Calculated properties

manganese telluride (P6_3/mmc), biaxially strained by -1% in the (0001) plane by DFT (PBE) -> net magnetic moment μ 0.00 μ_B/atom
AlB2-type yttrium disilicide by rSCAN -> average volume per atom 19.0 Å3/atom; vs lab value: volume 17.53 Å³/atom (diffraction)
ordered Hg0.5Cd0.5Te (P-4m2) by DFT-LDA -> average volume per atom 33.8 Å3/atom
cubic barium titanate (Pm-3m), [001] axis strained uniaxially by +3% by DFT (PBE) -> E(ε) − E(0) 7.500 meV/atom, uniaxial stress (tension positive) 5.841 GPa
GeSi2O6 (C2), +1% biaxial strain in the (001) plane by HSE06@PBE -> calculated direct band gap 6.655 eV
BiAlO3 (R3m), +1.5% biaxial strain in the (0001) plane by GLLB-SC -> average electron effective mass 0.37 mₑ
Al2Bi2Li3 (C2/m), with the lattice vectors of Li3Al2Sb2 by DFT (PBEsol) -> calculated band gap E_g 0.00 eV
Zr2V3Ru (P63/mmc) by DFT (PBE) -> maximum local spin moment 0.000 μ_B
silica (P6_222), [1-100] axis strained uniaxially by +1.5% by DFT (PBEsol) -> average Poisson strain -0.495 %
Ge3N8SiZr2 (Cm) by PET-OMAD-S (machine-learned potential) -> incompressibility 203 GPa
Au4Ni2Pd3Sb3 (P3m1) by MACE-MPA-0 (machine-learned potential) (remark: without LO-TO splitting) -> ω_max(Γ) 268 cm⁻¹
ZrTi7N8 (P2/m), +2.4% uniaxial strain along [001] by DFT (PBEsol) -> D(E) averaged from about 0.4 eV below to about 0.4 eV above E_F 0.401 states/eV per atom, E(ε) − E(0) 7.002 meV/atom, uniaxial stress (tension positive) 9.935 GPa
ordered In0.5Ga0.5N (R3m) by LAK -> calculated band gap E_g 0.72 eV; vs lab value: In0.5Ga0.5N (alloy, wurtzite, P63mc): band gap 1.75 eV (film, 295 K, optical absorption)
Ag6AuPd (P4/mmm), biaxially strained by -0.8% in the (001) plane by LAK -> average volume per atom 18.8 Å3/atom
ordered In1.5Ga0.5O3 (R32), under biaxial strain of +2.25% in the (10-10) plane, other dimensions fixed by DFT (PBEsol) (remark: doubtful) -> orientationally averaged effective hole mass (harmonic average) 1.702 mₑ, E(ε) − E(0) 12.93 meV/atom
IrO8RuSr4 (C2/m) by r2SCAN meta-GGA (remark: doubtful: it includes the strain energy of another functional's geometry) -> heat of formation -2.29 eV per atom